Measurements on MgS (Fm-3m) find a volume of 17.61 Å³/atom (diffraction). At the AM05 level, niningerite (MgS) shows a V/N of 17.5 Å3/atom.